First-principles data

## trititanium pentoxide in C2/m, (100) biaxial strain, ε = +0.5%
r2SCAN results
D(E) averaged from about 0.4 eV below to about 0.4 eV above E_F: 0.388 states/eV per atom
energy difference ΔE with respect to the unstrained lattice: 0.471 meV atom⁻¹
⟨σ_∥⟩ (tension positive): 1.671 GPa

## Al2RuMo5 in P-4m2, (110) biaxial strain, ε = +1.6%
SevenNet-0 (machine-learned potential) results
energy difference ΔE with respect to the unstrained lattice: 7.148 meV atom⁻¹
⟨σ_∥⟩ (tension positive): 4.514 GPa

## ScSbS3 in Cm, at 1 GPa
PBE+D3(BJ) results
cell volume per atom: 20.1 Å³/atom

## tin ditelluride, 2D sheet
AM05 results
electron work function: 4.98 eV

## Ga2Al3As5 in I-4m2, +1.6% biaxial strain in the (001) plane
revPBE+D3(BJ) results
average electron effective mass: 0.11 m0

## RuMn in Pm-3m
PET-OMat-S (machine-learned potential) results
remark: without LO-TO splitting
highest Γ-point phonon frequency: 221 cm-1

## Nb2VRu3Si3 in Amm2
PBE results
D(E) averaged from about 0.2 eV below to about 0.2 eV above E_F: 0.825 states/eV per atom

## Zr2CSi in Pmmn, at 3 GPa
r2SCAN results
a: 3.310 Å
b-axis lattice constant: 5.128 Å
unit-cell parameter c: 7.525 Å
mass density: 5.787 g/cm³
⟨d_NN⟩: 2.371 Å
min. C–1NN distance: 2.290 Å

## HfPbO2S in P4/mmm
RPBE results
cell volume per atom: 18.2 Å³/atom

## vacancy-ordered double perovskite cesium hexachlorotungstate(IV)
PBE results
Poisson's ratio (Hill): 0.285
polycrystalline longitudinal elastic wave velocity v_l: 2.034 km s⁻¹
polycrystalline transverse sound velocity: 1.116 km s⁻¹
Debye temperature from elastic constants: 115.9 K

## BaPO2I in Cmcm
SevenNet-0 (machine-learned potential) results
remark: without LO-TO splitting
highest Γ-point phonon frequency: 672 cm-1

## In2Ti4CN in P-3m1, uniaxially strained by -3% along [11-20]
PBEsol results
D(E) averaged from about 0.2 eV below to about 0.2 eV above E_F: 0.419 states/eV per atom
energy difference ΔE with respect to the unstrained lattice: 10.93 meV atom⁻¹
σ (uniaxial, tension positive): -8.161 GPa

## HfAl2BaO6 in I-42m
r2SCAN results
reciprocal of the direction-averaged inverse hole effective mass: 1.018 m0

## FePd3 in Pm-3m, same cell size and shape as Ni3Fe
TPSS results
D(E) averaged from about 0.2 eV below to about 0.2 eV above E_F: 0.861 states/eV per atom
average electron speed at the Fermi level: 3.308 10⁵ m/s
spin polarization near E_F: -50.36 %
maximum local spin moment: 2.837 μB
measured: unstrained FePd3 (Cu3Au type, Pm-3m): ordered moment = 2.73 μB (for Fe, 300 K, neutron diffraction and magnetization)

## IrNi2Cu2Al5 in Cm, +2% biaxial strain in the (001) plane
PBE results
D(E) averaged from about 0.2 eV below to about 0.2 eV above E_F: 0.371 states/eV per atom
energy difference ΔE with respect to the unstrained lattice: 8.724 meV atom⁻¹
⟨σ_∥⟩ (tension positive): 4.895 GPa

## In6GaAlP8 in Pm
GFN1-xTB (tight binding) results
B_0: 69 GPa

## Li2VSe2 in P-4m2, spins alternating (110) planes
LAK results
net magnetic moment μ: 0.00 μB/atom

## Ti2SrPbO6 in P4/mmm, pressure: 20 GPa
r2SCAN results
relative volume variation: -8.333 %

## Al2In2Sr in Imm2
PBEsol results
formation energy from the elements: -0.24 eV/atom

## Bh-ordered PtCo, pressure: 8 GPa
PBEsol results
D(E) averaged from about 0.2 eV below to about 0.2 eV above E_F: 0.958 states/eV per atom
average electron speed at the Fermi level: 3.758 10⁵ m/s
spin polarization near E_F: -63.11 %
maximum local spin moment: 1.861 μB
measured: PtCo (P4/mmm): ordered moment = 1.7 μB (for Co, on a powder)

## purple plague (AuAl2) in Fm-3m, +1.6% uniaxial strain along [001]
PBE results
cell volume per atom: 18.6 Å³/atom
measured: unstrained AuAl2 (Fm-3m): volume = 18.00 Å³/atom (diffraction)

## cubic strontium stannate in Pm-3m
PBE results
lowest zone-centre optic mode frequency (negative when imaginary): 54.82 cm-1
average electronic part of the relative permittivity: 4.423
static refractive index n(0) averaged over directions: 2.103
n_e − n_o: 0.000

## collapsed tetragonal Ca122, (110) biaxial strain, ε = -0.8%
TPSS results
D(E) averaged from about 0.2 eV below to about 0.2 eV above E_F: 0.486 states/eV per atom
energy difference ΔE with respect to the unstrained lattice: 1.357 meV atom⁻¹
⟨σ_∥⟩ (tension positive): -1.619 GPa

## Pb3Mg2Se5 in I4/mmm, uniaxially strained by -1.6% along [100]
PET-OMat-S (machine-learned potential) results
cell volume per atom: 26.7 Å³/atom